DFT results

Q: What does r2SCAN+rVV10 give for MoO3-II (space group P21/m)?
A: The lattice parameter a is 3.906 Å, the b is 3.677 Å, the lattice constant c is 7.078 Å and the β angle of the conventional unit cell is 103.5 deg.
As measured, it has a = 3.954, b = 3.687, c = 7.095 Å (on the paper's own axes).

Task: estimate the hybrid DFT (HSE06) result for S replacing N (site 3 of 4) in Ta3Nb4C3N4 (space group P3m1) (8.33% S substitution).
Answer: mean density of states in a window of roughly ±0.4 eV centred on EF 0.312 states/eV per atom

Task: estimate the DFT (r2SCAN) result for the Sc-Mn-Al compound ScMn2Al4 (space group I4/mmm) (remark: doubtful).
Answer: volume per atom 15.6 Å^3/atom

Task: estimate the DFT (r2SCAN) result for Sr replacing Ca (20-fold site) in Ca-Pd-Au compound Ca3Pd2Au7 (space group C2/m) (1 of 9 replaced).
Answer: substitution energy -0.25 eV

Q: What does DFT (r2SCAN) give for a neutral As vacancy in Pd2AsSe (space group P21/c) (32-atom cell)?
A: The mean radial shift ⟨Δr⟩ of the defect's first neighbours (negative if inward) is 0.047 Å and the maximum displacement of a host atom from its unrelaxed position is 0.168 Å.

Task: estimate the MACE-MPA-0 (machine-learned potential) result for Ba2La2SiGe3 (space group Cm).
Answer: formation enthalpy -0.68 eV per atom

Q: What does DFT (r2SCAN) give for SnSiO4 (space group F-43m)?
A: The density ρ is 2.620 g/cm3, the mean NN distance is 1.658 Å, the average nearest-neighbor distance around Si (CN = 4) is 1.609 Å and the average nearest-neighbor distance around Sn (CN = 4) is 1.905 Å.

Task: estimate the PBEsol+D3(BJ) result for Ba replacing Sr in Sr2H3NO6 (space group P-62m) (1 of 4 replaced) (remark: doubtful: it includes the strain energy of another functional's geometry).
Answer: substitution energy 0.38 eV